C10H10Cl2N2 (P-1): theory against experiment

Volume
- calculated, r²SCAN+rVV10: 10.58 Å³/atom
- experiment: 11.38 Å³/atom (297 K, diffraction)